Simulation summary

- CrB-type YGe: r²SCAN ΔE_f -1.00 eV/atom
- NbSn2PtTe7Se in No. 6: GGA-PBEsol mean density of states in a window of roughly ±0.4 eV centred on E_F 0.555 states/eV per atom
- TiCo4Ir in No. 216: mBEEF (remark: doubtful) ΔE_f -0.27 eV/atom
- NbMn2Te6 in No. 12, +0.8% biaxial strain in the (010) plane: rVV10 average volume per atom 27.0 Å³/atom
- Na5CuN2 in I4/mmm, +1% uniaxial strain along [001], other dimensions held: LDA mean density of states in a window of roughly ±0.2 eV centred on E_F 0.393 states/eV per atom, E_strained − E_unstrained 0.691 meV per atom, uniaxial normal stress (compression negative) 1.210 GPa
- Co3Ni3Ge2Si4 in Pm, +1.12% shear strain between [100] and [010]: BEEF-vdW calculated E_g 0.00 eV
- InAl4N2P3 in No. 160, +1% biaxial strain in the (0001) plane: SevenNet-0+D3(BJ) (machine-learned potential) average volume per atom 17.2 Å³/atom
- Ir3Al3Si in R-3m, on the lattice of Co3Al3Si: r²SCAN elastic constant C33 667.7 GPa, elastic constant C44 148.1 GPa, polycrystalline Poisson's ratio ν (Hill average) 0.330, longitudinal sound velocity v_l (polycrystalline) 6.985 km/s, polycrystalline shear wave velocity 3.515 km/s, Debye temperature from elastic wave velocities 507.1 K
- elemental bismuth-IV in No. 64, +1.5% uniaxial strain along [001]: r²SCAN mean density of states in a window of roughly ±0.2 eV centred on E_F 0.539 states/eV per atom
- ordered Cd0.2Hg0.6Zn0.2Se in No. 44: HSE06 calculated lowest direct bandgap 0.532 eV
- TaP (tantalum monophosphide) in No. 109, -0.8% uniaxial strain along [110]: HSE06 average volume per atom 15.5 Å³/atom
- AgIn2AsSe2 in No. 119: MS0 average volume per atom 28.3 Å³/atom
- RhCu5 in No. 10: optB88-vdW+SOC mean density of states in a window of roughly ±0.2 eV centred on E_F 0.565 states/eV per atom, maximum spin magnetic moment on a single atom 0.084 μ_B, maximum absolute m_orb over all atomic sites 0.015 μ_B
- γ-brass Au9In4, +1.5% biaxial strain in the (001) plane: GGA-PBEsol average volume per atom 18.6 Å³/atom; vs experiment: unstrained Au9In4 (P-43m): volume 18.34 Å³/atom (diffraction)
- La2ZnIrO6 in No. 14, at 5 GPa: r²SCAN total magnetic moment per atom 0.10 Bohr magnetons per atom
- Ni5GaP in P4/mmm, -0.8% biaxial strain in the (100) plane: LDA average volume per atom 10.8 Å³/atom
- BAl2Sb2As in No. 156: r²SCAN VRH shear modulus G 27.73 GPa, Hill Young's modulus E_H 72.53 GPa, elastic constant C11 87.13 GPa, elastic constant C12 49.09 GPa, elastic constant C13 34.28 GPa, elastic constant C33 170.0 GPa
- Ca2SiSe4 in No. 11: HSE06 calculated E_g 2.91 eV
- Zn3P2O8 in No. 2, -2.25% uniaxial strain along [010], other dimensions held: r²SCAN calculated E_g 4.04 eV
- ordered Zr0.25Hf0.75Si0.75Ge0.25 in No. 6, on the lattice of ZrTi3Si3Ge: HSEsol mean density of states in a window of roughly ±0.2 eV centred on E_F 0.186 states/eV per atom
- Ni2GeSe4 in No. 227: GGA-PBEsol ΔE_f -0.25 eV/atom
- Na2SiSe3 in No. 36, -1% biaxial strain in the (001) plane: PET-OMat-S+D3(BJ) (machine-learned potential) average volume per atom 26.6 Å³/atom
- CO2 (carbon dioxide) in No. 167, at 1 GPa: DD-r2SCANH onset energy of strong light absorption (abs. coeff. 10/μm) 12.80 eV, reflectivity R(λ = 589 nm) 3.245 %, index of refraction n for 589 nm light 1.440, Im(ñ) at 589 nm 0.000, index of refraction n for 193 nm light 1.500, Im(ñ) at 193 nm 0.000; vs experiment: CO2 (cubic) at ambient pressure: refractive index 1.4 (at 589 nm, solid CO2)
- Mn4AgC2As in No. 187: HISS spin polarization near the Fermi level 6.48 %, maximum spin magnetic moment on a single atom 4.098 μ_B
- Co2NiCu in P21/m, +3% uniaxial strain along [100]: SOGGA total magnetic moment per atom 0.93 Bohr magnetons per atom
- MnFe14Si in No. 65, +2.25% uniaxial strain along [100]: PET-OMat-S (machine-learned potential) E_strained − E_unstrained 2.383 meV per atom, uniaxial normal stress (compression negative) 2.940 GPa
- Sn2ZrPbO6 in No. 99: QSGW calculated E_g 3.60 eV
- CaHF (calcium fluoride hydride) in No. 129: mBJ calculated E_g 5.72 eV
- CaMnRuSi2 in I-4m2, spins parallel: HISS mean density of states in a window of roughly ±0.4 eV centred on E_F 0.302 states/eV per atom, spin polarization near the Fermi level -17.23 %, maximum spin magnetic moment on a single atom 3.771 μ_B
- Pb5Sn2Te7 in No. 71: GGA-PBEsol ΔE_f -0.35 eV/atom
- MoIr3Co2 in P-6m2, on the lattice of MoCu3Co2: r²SCAN total magnetic moment per atom 0.74 Bohr magnetons per atom
- SrTi3O7 in No. 11, +1% uniaxial strain along [100]: HSE06 calculated E_g 4.01 eV